First-principles data

* MoGeSi in Pnma: r²SCAN K0 188 GPa
* tungsten molybdenum silicide WMo₂Si₆ in C222: r²SCAN K0 228 GPa
* cesium rubidium fluoride CsRb₃F₃ in Pm-3m: r²SCAN K0 19 GPa
* clinopyroxene ZnSiO₃ in C2/c: r²SCAN K0 87 GPa; vs measured: bulk modulus = 73.9 GPa (single crystal, single-crystal X-ray P-V data to 1.92 GPa)
* yttrium copper bromide Y₂CuBr in R-3m: r²SCAN K0 44 GPa
* scandium beryllium silicide ScBeSi in P6₃/mmc: r²SCAN K0 105 GPa
* Pd3Ga in Pm-3m: GGA-PBE K0 159 GPa
* UCo2Si2 in I4/mmm, no spin: r²SCAN K0 193 GPa
* zinc nickel oxide ZnNiO₂ in P4/mmm: r²SCAN K0 205 GPa
* RbAuTe2 in P4/mbm: r2SCAN+rVV10 K0 22 GPa
* WHg₂P₂S₂ in P3m1: r2SCAN+rVV10 K0 42 GPa
* LaNI in C2/m: r2SCAN+rVV10 K0 33 GPa
* ZnIn4P4S in R3m: r2SCAN+rVV10 K0 70 GPa
* potassium beryllium arsenide KBe₄As₃ in P4/mmm: r2SCAN+rVV10 K0 52 GPa
* intermetallic ScPd in Pnma: r²SCAN K0 108 GPa
* calcium boride CaB₆ in Pm-3m: GGA-PBE K0 150 GPa; vs measured: bulk modulus = 170 GPa (powder, synchrotron XRD in a diamond anvil cell at room temperature)